monoclinic CNNbTi (space group Cm) | GGA-PBEsol | lattice constant a 13.39 Å | lattice constant b 3.061 Å | lattice constant c 6.141 Å | density 6.790 g/cm³ | mean distance to the nearest neighbour 2.140 Å | β of the conventional cell 103.4 °
InAlO3 (space group R32) | GGA-PBE | lattice constant a 5.238 Å | lattice constant c 13.76 Å | density 5.784 g/cm³ | mean distance to the nearest neighbour 1.991 Å
tetragonal CuO (space group P4₂/mmc) | GGA-PBE | lattice constant a 2.952 Å | lattice constant c 5.160 Å | density 5.873 g/cm³ | mean distance to the nearest neighbour 1.960 Å | shortest distance from O to its first shell of neighbours 1.960 Å | longest distance from O to its first shell of neighbours 1.960 Å [experiment: CuO (monoclinic, C2/c): density = 6.4 g/cm³ (298 K)]
orthorhombic BaHfO₆SrTi (space group Pmm2) | DFT-LDA | lattice constant a 5.626 Å | lattice constant b 5.630 Å | lattice constant c 4.056 Å | density 7.074 g/cm³ | mean distance to the nearest neighbour 2.095 Å | shortest distance from Hf to its first shell of neighbours 2.011 Å
rhombohedral BaO₆SrTi₂ (space group R3m), -1% (0001) biaxial strain | GGA-PBE | lattice constant a 5.601 Å | lattice constant c 14.01 Å | density 5.454 g/cm³ | mean distance to the nearest neighbour 2.051 Å | shortest distance from Ti to its first shell of neighbours 1.881 Å | longest distance from Ti to its first shell of neighbours 1.883 Å
tetragonal Al₂NbRu₄Ti (space group P4/mmm), -1% (001) biaxial strain | r2SCAN meta-GGA | lattice constant a 4.273 Å | lattice constant c 6.158 Å | density 8.846 g/cm³ | mean distance to the nearest neighbour 2.629 Å | shortest distance from Al to its first shell of neighbours 2.625 Å | longest distance from Al to its first shell of neighbours 2.642 Å
orthorhombic EuRhSi₂Tl₂ (space group Imma) | PBE+U | lattice constant a 8.231 Å | lattice constant b 8.837 Å | lattice constant c 8.089 Å
CdCl₄Mn, freestanding sheet | GGA-PBEsol | lattice constant a 3.715 Å | lattice constant b 6.466 Å | mean distance to the nearest neighbour 2.537 Å | height between the outermost atoms 2.845 Å | shortest distance from Mn to its first shell of neighbours 2.519 Å | longest distance from Mn to its first shell of neighbours 2.529 Å
NdFe4Sn2 (space group I4/mcm) | GGA-PBE | lattice constant a 7.969 Å | lattice constant c 7.851 Å
hexagonal Co₃Ge₂SiTi₃ (space group P6̄2m), +1% (0001) biaxial strain | GGA-PBE | lattice constant a 6.226 Å | lattice constant c 3.645 Å | density 6.700 g/cm³ | mean distance to the nearest neighbour 2.453 Å | shortest distance from Ti to its first shell of neighbours 2.608 Å | longest distance from Ti to its first shell of neighbours 3.231 Å
gamma-NOTa, under uniaxial strain of -0.8% in the [001] direction | GGA-PBEsol | lattice constant a 13.06 Å | lattice constant b 3.871 Å | lattice constant c 6.645 Å | density 8.722 g/cm³ | mean distance to the nearest neighbour 1.945 Å | shortest distance from N to its first shell of neighbours 1.921 Å [experiment: NOTa (C2/m): a = 12.931, b = 3.874, c = 6.698 Å (powder X-ray diffraction, on the paper's own axes)]
TiMoAl6 (space group P4/mmm), -2.4% biaxial strain in the (001) plane | GGA-PBEsol | lattice constant a 3.699 Å | lattice constant c 8.514 Å | density 4.358 g/cm³ | mean distance to the nearest neighbour 2.616 Å | shortest distance from Mo to its first shell of neighbours 2.616 Å | longest distance from Mo to its first shell of neighbours 2.832 Å
orthorhombic IrSi | GGA-PBEsol | lattice constant a 5.533 Å | lattice constant b 3.243 Å | lattice constant c 6.261 Å | density 13.03 g/cm³ | mean distance to the nearest neighbour 2.412 Å [experiment: a = 5.558, b = 3.211, c = 6.273 Å (diffraction, on the paper's own axes), density = 13.1 g/cm³]
AsGa, P = 3 GPa | GGA-PBEsol (remark: doubtful) | lattice constant a 5.617 Å | mean distance to the nearest neighbour 2.432 Å [experiment: AsGa (zincblende, F-43m) at ambient pressure: a = 5.654 Å]
rhombohedral Hf₄Si₅W (space group R3̄m), P = 9 GPa | GGA-PBEsol | lattice constant a 3.632 Å | lattice constant c 44.42 Å | density 10.19 g/cm³ | mean distance to the nearest neighbour 2.553 Å | shortest distance from W to its first shell of neighbours 2.455 Å | longest distance from W to its first shell of neighbours 2.455 Å
cubic Na (space group Im3̄m) | GGA-PBE (remark: doubtful) | lattice constant a 4.212 Å | mean distance to the nearest neighbour 3.647 Å | shortest distance from Na to its first shell of neighbours 3.647 Å | longest distance from Na to its first shell of neighbours 3.647 Å [experiment: a = 4.29 Å (cubic)]